Calculated properties

| formula | symmetry | case | functional | result | expt. |
|---|---|---|---|---|---|
| tetragonal O₄V₂Zn | - | +2% equibiaxial strain in (001) | PBEsol | lattice constant a 5.965 Å; lattice constant c 8.189 Å; density 5.271 g/cm³; mean distance to the nearest neighbour 1.968 Å; shortest distance from V to its first shell of neighbours 2.011 Å; longest distance from V to its first shell of neighbours 2.011 Å | unstrained O4V2Zn (I41/amd): a = 5.953, c = 8.374 Å (1.8 K, neutron powder diffraction); unstrained O4V2Zn (spinel, Fd-3m): density = 5.17 g/cm³ (X-ray density) |
| Ag2SiSeTe2 | Cmc21 | -0.8% biaxial strain in the (100) plane | r2SCAN | lattice constant a 13.26 Å; lattice constant b 7.445 Å; lattice constant c 6.852 Å; density 5.675 g/cm³; mean distance to the nearest neighbour 2.503 Å; shortest distance from Si to its first shell of neighbours 2.354 Å | - |
| InS₂Y | Cmme | - | r2SCAN | lattice constant a 6.979 Å; lattice constant b 14.89 Å; lattice constant c 3.504 Å; density 4.886 g/cm³; mean distance to the nearest neighbour 2.914 Å | - |
| Co₂Sb₂Zr | P3̄m1 | - | r2SCAN | lattice constant a 4.320 Å; lattice constant c 5.636 Å; density 8.250 g/cm³; mean distance to the nearest neighbour 2.586 Å; shortest distance from Sb to its first shell of neighbours 2.532 Å; longest distance from Sb to its first shell of neighbours 2.648 Å | - |